First-principles data

Q: What does PET-OMat-S (machine-learned potential) give for a Ru dopant on a Co site (Ru_Co) in ZrCo2Si2 in I4/mmm (1 of 10 replaced)?
A: The substitution energy is 0.20 eV.

Q: What does DFT (PBE) give for hcp rhenium in P6_3/mmc?
A: The lattice constant a is 2.774 Å, the lattice constant c is 4.481 Å, the density is 20.71 g/cm³, the mean distance to the nearest neighbour is 2.754 Å and the shortest distance between two atoms is 2.754 Å.
As measured, Re (P63/mmc) has a = 2.761 Å (hcp, 300 K) and a density of 21.03 g/cm³ (hcp).

Task: estimate the DFT (PBE) result for a (010) slab of titanium monosilicide in Cmmm (film thickness 12.5 Å).
Answer: surface energy 1.14 J/m²

Q: What does DFT (PBEsol) give for IrRu in P-6m2?
A: The volume is 13.7 Å³ per atom.

Task: estimate the PET-OMat-S (machine-learned potential) result for a (11-20) slab of Zn3S2Se in P3m1 (film thickness 7.7 Å).
Answer: surface energy 0.35 J/m²

Q: What does r2SCAN meta-GGA give for alpha-quartz silica?
A: The volume is 12.7 Å³ per atom.
In experiments on SiO2 (P3221), the volume is 12.56 Å³/atom (diffraction).

Task: estimate the PET-OMAD-S (machine-learned potential) result for Cd8RbCsAs6 in P2/m.
Answer: shear modulus (Hill average) 18.50 GPa, Young's modulus (Hill average) 47.49 GPa, highest zone-centre vibration of the computed cell 191.4 cm⁻¹, energy of mixing from RbCd4As3 and CsCd4As3 in the R-3m structure 1.374 meV/atom, Poisson's ratio (Hill average) 0.283 and longitudinal speed of sound in a polycrystal 3.186 km/s

Task: estimate the RPBE result for a film, in (001) orientation, of vanadium disilicide (roughly 10 Å in thickness, outermost V sites occupied by Nb).
Answer: work function 3.40 eV

Q: What does HSEsol give for a neutral Sb monovacancy (V_Sb) in In2SbAs in P-4m2 (biaxially strained by +2% in the (001) plane, cell of 32 atoms) (remark: doubtful: the step to a band edge, which was taken from another method's bands, may not hold here)?
A: The calculated gap between filled and empty levels is 0.000 eV.

Q: What does r2SCAN meta-GGA give for a N dopant on an O site (N_O) (site 3 of 3) in thallium metavanadate in Pbcm (1 of 24 replaced)?
A: The net spin moment of the cell is 1 μB and the largest spin moment on one atom is 0.373 μB.

Q: What does DFT (PBEsol) give for alpha-tantalum hemicarbide?
A: The volume is 13.6 Å³ per atom.
When it is measured, the volume is 13.77 Å³/atom (293 K, diffraction).

Q: What does rev-vdW-DF2 give for neutral S on the Pt site (S_Pt) in PtWS3Te in P3m1 (24-atom supercell, referenced to the pure elements)?
A: The defect formation energy is 0.71 eV.

Q: What does DFT (PBEsol) give for Mn substituting for Mo in γ-MoC in P-6m2 (5.56% Mn)?
A: The density of states within about 0.4 eV of the Fermi level is 0.222 states/eV per atom.

Q: What does r2SCAN+rVV10 give for Ni4HfAs2 in P4_2/mnm (remark: doubtful: it includes the strain energy of another functional's geometry)?
A: The energy of formation is -0.51 eV per atom.

Q: What does r2SCAN meta-GGA give for Tl3NSe2S in Cm?
A: The mean electron mass is 0.46 electron masses.

Task: estimate the DFT (PBEsol) result for K5AuAsP in P63mc.
Answer: calculated band gap 0.48 eV

Task: estimate the DFT (PBE) result for a (10-10) slab of NiPdSi in P-62m (film thickness 21.3 Å).
Answer: density of states within about 0.2 eV of the Fermi level 0.294 states/eV per atom

Q: What does PET-OMAD-S (machine-learned potential) give for the (100) surface of ZnSb2O6 in P42/mnm (7.0 Å film)?
A: The surface energy is 1.16 J/m².

Q: What does PW91 give for GaAlAsSb in P3m1?
A: The calculated gap between filled and empty levels is 0.000 eV.

Task: estimate the PET-OMat-S (machine-learned potential) result for FeCo3 in Pm-3m.
Answer: shear modulus (Hill average) 76.09 GPa, Young's modulus (Hill average) 200.5 GPa, elastic constant C11 234.8 GPa, elastic constant C12 156.7 GPa, elastic constant C44 118.7 GPa and Poisson's ratio (Hill average) 0.317

Task: estimate the r2SCAN meta-GGA result for In3Ga5Al2Sb10 in Pm (remark: doubtful: the gap is so narrow that the bands may be inverted).
Answer: mean electron mass 0.03 electron masses

Q: What does DFT (PBE) give for neutral In on the Al site (In_Al) (site 2 of 4) in Al4In2NAs5 in P3m1 (36-atom supercell, referenced to the pure elements) (remark: doubtful: it includes the strain energy of another functional's geometry)?
A: The defect formation energy is 0.88 eV.

Q: What does MACE-MPA-0 (machine-learned potential) give for a neutral Li interstitial defect (Li_i) in HZO in P-4m2 (24-atom supercell, referenced to the pure elements)?
A: The defect formation energy is 0.84 eV.

Q: What does PBE+D3(BJ) give for a neutral Se monovacancy (V_Se) (site 3 of 3) in W2SSe3 in Pmn2_1 (24 atoms/cell)?
A: The calculated widest gap near the Fermi level is 0.597 eV and the calculated gap between filled and empty levels is 0.597 eV.

Task: estimate the HSE06 hybrid DFT result for a neutral S monovacancy (V_S) in a sheet of molybdenum disulfide (supercell of 36 atoms at an in-plane biaxial strain of +1.2%).
Answer: calculated widest gap near the Fermi level 1.620 eV and calculated gap between filled and empty levels 1.620 eV

Q: What does rVV10 give for a Zn dopant on a Sb site (Zn_Sb) (next to 6 Se) in GeSb2Se2Te2 in R3m (1 of 8 replaced)?
A: The lattice constant a is 4.183 Å, the lattice constant c is 40.91 Å, the mean distance from the doped site to its 6 nearest neighbours is 2.967 Å and the change in volume per atom is -1.424 %.

Q: What does SevenNet-0 (machine-learned potential) give for a neutral N interstitial defect (N_i) in Co2Zr in Fd-3m (supercell of 24 atoms, under cobalt-rich conditions)?
A: The defect formation energy is -0.39 eV.

Q: What does BLYP give for a (001) slab of Sc2YN3 in Cmcm (film thickness 11.7 Å)?
A: The ionization potential is 3.08 eV.

Task: estimate the PBE+D3(BJ) result for SbSBr in Pnma.
Answer: lattice constant a 8.181 Å, lattice constant b 3.930 Å and lattice constant c 9.725 Å
When it is measured, a = 8.26, b = 3.97, c = 9.79 Å (diffraction, on the paper's own axes).

Task: estimate the DFT (PBE) result for the (110) surface of MgNi2Sn in Fm-3m (8.7 Å film).
Answer: surface energy 0.99 J/m²

Task: estimate the DFT (PBEsol) result for Zn4CaSrP4 in C2/m.
Answer: energy of formation -0.71 eV per atom

Task: estimate the DFT (PBEsol) result for ZnMgSSe in I2_12_12_1.
Answer: volume 22.5 Å³ per atom